Computed values

formula & symmetry & system & theory & remark & calculated minimum direct band gap [eV] & experiment \\
\hline
Rb2Te & P63/mmc & at 3 GPa & HSE & - & 2.910 & - \\
rhombohedral ordered In₀.₅Al₀.₅SnO₃ & R3 & ε_biax = +1% in the (0001) plane & GLLB-SC & - & 2.587 & - \\
orthorhombic ordered PbZr₀.₅Ti₀.₅O₃ & Pmm2 & - & WC & - & 2.274 & - \\
hexagonal K₃Sb & - & at 2 gigapascals & GGA-PBE & - & 0.661 & K3Sb (hexagonal, Na3As type, P63/mmc): band gap = 1.1 eV (n-type) \\
monoclinic Ga₂AlN₃ & Cc & - & PBE0@PBE & - & 4.485 & Ga2AlN3 (alloy, P63mc): band gap = 4.09 eV (film, photoluminescence peak) \\
monoclinic ordered Al₀.₂₅Ga₀.₇₅Te₀.₃₇₅Se₀.₃₇₅S₀.₂₅ & Pm & at 1.5 gigapascals & HSE06@PBE & - & 1.475 & - \\
wurtzite InSb & P63mc & - & r2SCAN+D3(BJ) & - & 0.146 & InSb (F-43m): band gap = 0.17 eV (298 K, direct) \\
Sn2GeSi5 & Cmm2 & - & GGA-PBE & - & 0.313 & - \\
orthorhombic Zr₂YKO₆ & Amm2 & - & HSEsol & - & 5.668 & - \\
CoAs2 & P21/c & +4.5% shear strain between [010] and [001] & DFT-LDA & doubtful: the gap is so narrow that the bands may be crossed or inverted & 0.248 & unstrained CoAs2 (P21/c): band gap = 0.35 eV (thermal gap, approximate) \\
orthorhombic HfSiO₄ & Cmmm & - & PW91 & - & 1.944 & - \\
tetragonal TaYO₄ & I-4m2 & +2.4% (001) biaxial strain, out-of-plane dimension fixed & HSE06@PBE & - & 4.725 & unstrained TaYO4 (C2/c): optical gap = 5.0 eV (single crystal, absorption edge from Tauc plots of polarized transmittance) \\